* orthorhombic WMo3S6Se2 (space group No. 25), under +1.2% shear between [100] and [001]: vdW-DF-cx strain energy 0.692 meV atom⁻¹, shear stress 1.009 GPa
* GeSi5N8 (space group R-3m), -3% biaxial strain in the (0001) plane: GFN1-xTB (tight binding) mean atomic volume 8.8 Å3/atom
* WMoSe4, 2D form: HSE06 hybrid DFT calculated minimum vertical band gap 2.085 eV
* cubic WO3 (space group No. 221), (111)-plane biaxial strain: -1.6%: DFT (PBE) mean atomic volume 13.9 Å3/atom; vs experiment: unstrained WO3 (P21/c): volume 13.24 Å³/atom (diffraction)